With WC, we obtain for a two-dimensional (2D) nanosheet of WSSe (in-plane εxx = εyy = +1.5%) a lowest optical phonon at the zone centre (negative if imaginary) of 192.6 cm⁻¹.
With DFT-LDA, we obtain for trigonal ZnSnN2 in #156 a lowest optical phonon at the zone centre (negative if imaginary) of 91.94 cm⁻¹.
With DFT (PBEsol), we obtain for elpasolite K2NaAlF6 ((111) biaxial strain, ε∥ = -2.25%, ε⊥ = 0) a lowest optical phonon at the zone centre (negative if imaginary) of 38.12 cm⁻¹, a mean electronic relative permittivity of 2.053, a long-wavelength refractive index (mean over directions) of 1.433 and a birefringence (extraordinary less ordinary index) of 0.000. Experiment gives unstrained K2NaAlF6 (Fm-3m) a refractive index of 1.376 (at 589 nm).
Calculations on orthorhombic BaCaZr2O6 in #38 with MACE-MPA-0 (machine-learned potential) yield a lowest optical phonon at the zone centre (negative if imaginary) of -93.09 cm⁻¹.